MnFeNi6 (P4/mmm), +2.4% biaxial strain in the (110) plane | PBEsol | volume: 11.1 Å³ per atom
Tl2CuInCl6 (P-3m1) | PBE | electron effective mass: 0.74 electron masses
TaV2 Laves phase (#227), under biaxial strain of +3.6% in the (001) plane | PBE | lowest optical phonon at the zone centre (negative if imaginary): 137.2 cm⁻¹
Sn2BiTaO6 (#148), in the unit cell of Pb2BiTaO6 | LDA | hole mass (harmonic mean over directions): 0.517 m_e
Cd3ZnS2Se2 (Pm) | HSE06@PBE | calculated smallest direct gap: 1.449 eV
V4AlC3 MAX phase, under biaxial strain of +4.5% in the (0001) plane | PBE | volume: 11.2 Å³ per atom
LiMoSO (#160), under 5 GPa pressure | PBEsol | volume: 11.2 Å³ per atom
W6RhPt (#123) | PBEsol | volume: 15.3 Å³ per atom
Ag3Se2 (#113) | PET-OMat-S (machine-learned potential) | formation energy: -0.05 eV per atom
V2O5 (#139), under 5 GPa pressure | PBE | density of states within about 0.2 eV of the Fermi level: 0.294 states/eV per atom
Mo (Fm-3m) | PET-OMat-S (machine-learned potential) | volume: 16.0 Å³ per atom; vs experiment: Mo (Im-3m): volume = 15.59 Å³/atom (diffraction)
MgCdZn2S4 (#156), -0.75% [11-20] uniaxial strain | PBE+D3(BJ) | calculated band gap: 1.80 eV
AlB5N5Sb (Cm) | PBE+D3(BJ) | formation energy: -0.77 eV per atom
Cd3SSe2 (#8), -0.5% [001] uniaxial strain | vdW-DF-C09 | electron effective mass: 0.08 electron masses
HfSTe, 2D slab, -1.2% in-plane biaxial strain | PBE (remark: without LO-TO splitting) | highest zone-center phonon: 292 cm⁻¹
In2BNAs2 (#156) | PET-MAD-S 1.6 (machine-learned potential) | volume: 18.8 Å³ per atom